We ran HSE06 on a (101) slab of CoIn$_2$ (about 8 Å thick) (remark: doubtful: the cells may be in different spin or electronic states, so their differences needn't come from the stated change) and found that its DOS within ~0.2 eV of E$_F$ is 0.540 states/eV per atom. When a (10$\bar{1}$0) slab of Au$_5$Al (about 13 Å thick ({11-20} on the underlying hexagonal axes), with Cu for the outermost Au) is calculated with HSE06, the workfunction is 4.55 eV. When the (010) surface of GaNbO4 (P2/c) (5.6 Å film) is calculated with WC (remark: doubtful: the cells may differ in a second way, such as a distortion that only some of them made, so their differences needn't come from the stated change), the electron affinity χ is 3.81 eV. We ran HSE06 on a neutral Cd vacancy (site 4 of 4) in Cd4Zn2Se5Te (Cm) (36-atom cell) and found that its theoretical largest energy gap near the Fermi level is 1.630 eV and its theoretical HOMO-LUMO energy gap ΔE$_{HL}$ is 0.000 eV. When Hf$_{\mathrm{Ta}}$ (site 1 of 3) in Ta$_3$Nb$_2$C$_2$N$_3$ (P3m1) (1 in 12) is calculated with PET-OMat-S (machine-learned potential), the substitutional energy is 0.19 eV. We ran r²SCAN on BaSrCuSi$_2$O$_7$ (P2$_1$) and found that its heat of formation is -2.81 eV/atom. When phosphorus replacing selenium in monoclinic Ta₃ReS₆Se₂ (Cm) (1/4 substitution) is calculated with HSE06+D3(BJ) (remark: doubtful: the cell isn't fully relaxed), the substitutional energy is 1.57 eV. We ran r2SCAN+D3(BJ) on neutral V$_{\mathrm{Cd}}$ (site 6 of 7) in ordered Cd$_{0.875}$Zn$_{0.125}$Se$_{0.625}$Te$_{0.375}$ (P3m1) (48-atom cell, from the pure elements) (remark: doubtful: it includes the strain energy of another functional's geometry) and found that its defect formation enthalpy ΔH$_f$ is 2.75 eV. We ran r²SCAN on W$_3$Ir (Pm$\bar{3}$n) and found that its K$_0$ is 337 GPa. We ran r²SCAN on a NbPd$_2$(110) slab (I4/mmm) (7.1 Å film) and found that its γ$_{surf}$ is 1.84 J m-2. When MgCu$_2$ (P6$_3$/mmc) is calculated with r2SCAN+D3(BJ)-ATM, the heat of formation is -0.12 eV/atom. In the lab, MgCu2 (Fd-3m) shows a formation enthalpy of -34.79 kJ/mol (powder, solution calorimetry in liquid aluminium). When a TaSn(001) slab (P2$_1$3) (10.8 Å film) is calculated with PBEsol, the DOS within ~0.2 eV of E$_F$ is 0.483 states/eV per atom. We ran PBEsol+DMFT on NbAuIn (P6$_3$/mmc) and found that its maximum dynamically screened moment of a d shell in the paramagnetic state is 0.391 μ_B, its largest unscreened (instantaneous) d-shell local moment is 1.841 μ_B and its QP mass enhancement is 1.266. We ran mBEEF on a sheet of CaBi2O4 (R-3m) (1 layer) (remark: doubtful: it includes the strain energy of another functional's geometry) and found that its heat of formation is -1.82 eV/atom. We ran LDA on In$_{\mathrm{Ge}}$ in SnCoGe (F$\bar{4}$3m) (1 in 8) and found that its DOS within ~0.4 eV of E$_F$ is 0.637 states/eV per atom. When Lu$_4$Te$_3$S$_2$O$_2$ (C2) is calculated with mBJ, the hole eff. mass (directional harmonic avg.) is 0.344 m0. When neutral V$_{\mathrm{C}}$ (site 1 of 2) in ZrNb$_2$C$_3$ (Immm) (30-atom cell) is calculated with PBEsol, the DOS within ~0.4 eV of E$_F$ is 0.311 states/eV per atom. We ran r2SCAN+SOC on Y$_2$Hf$_2$N$_3$ (C2/m) and found that its DOS within ~0.2 eV of E$_F$ is 0.306 states/eV per atom. We ran PBEsol on Si$_{\mathrm{C}}$ in Ti$_3$ZnCN (P$\bar{3}$m1) (1 in 8) and found that its substitutional energy is 3.59 eV. When Ni$_2$B (Fm$\bar{3}$m) is calculated with PET-OMat-S (machine-learned potential) (remark: without LO-TO splitting), the highest phonon wavenumber at q = 0 (without LO–TO splitting) is 484 cm^-1. We ran HSE06 on an Au$_3$Sn$_2$Ge$_2$(001) slab (C2/m) (6.2 Å film) (remark: doubtful: it includes the strain energy of another functional's geometry) and found that its γ$_{surf}$ is 0.61 J m-2. We ran HSE06 on Ta$_3$MoC$_4$ (Pm$\bar{3}$m) (remark: doubtful: it includes the strain energy of another functional's geometry) and found that its heat of formation is -0.49 eV/atom. We ran HSEsol on B2 PdAl (remark: doubtful) and found that its DOS within ~0.4 eV of E$_F$ is 0.283 states/eV per atom. When the (001) surface of AuSn4Sb (C2/c) (11.8 Å film) is calculated with r²SCAN, the DOS within ~0.2 eV of E$_F$ is 0.443 states/eV per atom. We ran BEEF-vdW on Cl$_{\mathrm{N}}$ in Zr$_4$AlN$_2$ (Cmcm) (1 in 8) (remark: doubtful: it includes the strain energy of another functional's geometry) and found that its substitutional energy is 2.57 eV. We ran rev-vdW-DF2 on Au$_{\mathrm{Ru}}$ in RuNi$_3$Al$_4$ (Cmmm) (1 in 4) and found that its DOS within ~0.4 eV of E$_F$ is 0.456 states/eV per atom. We ran r2SCAN+rVV10 on Mg$_{\mathrm{Si}}$ in SiO$_2$ (I$\bar{4}$2d) (1 in 16) and found that its net spin magnetization integrated over the cell is 2 μ_B and its largest single-site spin moment (m$_{max}$) is 0.376 μ_B. When the (001) surface of Y2OS2 (P21/c) (6.7 Å film) is calculated with HSE06, the electron affinity χ is 3.14 eV. We ran LDA on a (0001) slab of Co (about 10 Å thick, with Rh for the outermost Co) and found that its workfunction is 5.56 eV. We ran PBEsol on Fe$_9$AlGa$_2$ (P$\bar{3}$m1) and found that its total magnetic moment per atom is 1.70 μB per atom. We ran HSE06+D3 on In$_2$AlGa$_3$Se$_6$ (Cm) and found that its alloy formation enthalpy from the C2/m parent compounds InGa$_2$Se$_3$ and InAl$_2$Se$_3$ is -3.367 meV atom⁻¹. When Ca$_{\mathrm{Mg}}$ (next to 5 Mg, 8 Rh and 1 Sc) in Mg$_4$ScRh$_5$ (P4/mmm) (1 in 16) is calculated with r²SCAN, the DOS within ~0.4 eV of E$_F$ is 0.487 states/eV per atom.